HfZrTiSiO8 (space group I-4m2), (001) biaxial strain, ε = +1.6% by CHGNet 0.3.0 (machine-learned potential) -> V/N 12.0 Å^3/atom
Ti3NbN4 (space group I4/mmm), +0.5% biaxial strain in the (110) plane by DFT-PBE -> V/N 10.0 Å^3/atom
MoN (space group I4/mmm) by PBE+D3(BJ) -> V/N 11.5 Å^3/atom; vs experimental value: MoN (P63mc): volume 10.01 Å³/atom (diffraction)
alpha-quartz-type GaAsO4 (space group P3121), -0.8% biaxial strain in the (10-10) plane by PET-MAD-S 1.6 (machine-learned potential) -> V/N 13.6 Å^3/atom; vs experimental value: unstrained GaAsO4 (P3121): volume 13.61 Å³/atom (173 K, diffraction)
PbSrTi2O6 (space group P4/mmm), at 5 gigapascals by revTPSS -> V/N 11.9 Å^3/atom
Ga4PAsSb2 (space group R3m) by SevenNet-l3i5 (machine-learned potential) -> V/N 25.5 Å^3/atom
PbGeC2 (space group P-4m2), under uniaxial strain of +2% in the [110] direction by PET-OMat-S (machine-learned potential) -> V/N 15.4 Å^3/atom
Au3Cu2Ag3 (space group P-4m2) by MACE-MPA-0 (machine-learned potential) -> V/N 16.6 Å^3/atom
InGa3AlAs5 (space group Imm2) by DFT-PBE -> V/N 24.8 Å^3/atom
TaVC2 (space group P-6m2) by DFT-PBEsol -> V/N 11.8 Å^3/atom
WMo3Ir2Pt2 (space group Pmm2) by DFT-PBEsol -> V/N 14.7 Å^3/atom
Au3In2 (space group P-3m1), +2% biaxial strain in the (0001) plane by MACE-MPA-0 (machine-learned potential) -> V/N 22.5 Å^3/atom